First-principles data

Compound, Symmetry, System, measured, Method, Remark, Result
K₂ZrMoO₆, P4/mmm, -, -, PET-OMat-S (machine-learned potential), without LO-TO splitting, maximum zone-center phonon frequency (no LO-TO splitting) 727 cm^-1
Ni₃Cu₃Sn₂, Pm, -, -, DFT-r2SCAN, doubtful: it includes the strain energy of another functional's geometry, ΔHf -0.06 eV per atom
ScAlN₂, I4₁/amd, -, -, optB86b-vdW, doubtful: it includes the strain energy of another functional's geometry, ΔHf -1.69 eV per atom
InPS₄, I4̄, -3% uniaxial strain along [001], unstrained InPS4 (I-4): volume 23.87 Å³/atom (diffraction), DFT-PBEsol, -, volume per atom 23.7 Å³/atom
Zr₃Si₄C₃Ge₄, R3m, -, -, rVV10, -, volume per atom 17.7 Å³/atom
FePdB₂, I4̄m2, -, -, DFT-PBE, -, volume per atom 9.2 Å³/atom
Ba₄CaO₅, I4/mmm, -0.8% biaxial strain in the (100) plane, -, DFT-PBE, -, computed min. direct gap 2.208 eV
HfSn₃S₈, -, atomically thin sheet, -, DFT-PBEsol, -, E_vac − E_CBM 5.83 eV
Ba4Zr3SnO12, P4/mmm, +2% biaxial strain in the (001) plane, -, DFT-r2SCAN, -, lowest zone-center optical phonon frequency (negative if imaginary) 55.96 cm^-1
Ga₂BiBr, P6̄m2, -, -, DFT (LDA), -, D(E) averaged from about 0.2 eV below to about 0.2 eV above EF 0.252 states/eV per atom
ScInGa₂O₆, R3, +3% biaxial strain in the (0001) plane, -, revPBE, -, computed min. direct gap 2.270 eV
Mn₄Ni₃Pd, Im3̄m, -, -, DFT (LDA), -, ΔHf 0.20 eV per atom
GeSi₂O₆, C2, +1.6% biaxial strain in the (001) plane, -, DFT-PBE, -, E(ε) − E(0) 1.272 meV atom⁻¹; average in-plane stress (σxx + σyy)/2 (tensile > 0) 1.199 GPa
vacancy-ordered double perovskite cesium hexachloroplatinate, -, +1.5% biaxial strain in the (001) plane, unstrained Cs2PtCl6 (Fm-3m): optical gap 2.16 eV (powder), HSE06@PBE, -, computed min. direct gap 3.414 eV
PbBeS2, P-6m2, -, -, r2SCAN+rVV10, -, reciprocal of the direction-averaged inverse hole effective mass 1.159 m_0
8H-silicon carbide, -, -, "volume 10.34 Å³/atom (8-layer polytype, diffraction)", PET-OMat-S (machine-learned potential), -, volume per atom 10.5 Å³/atom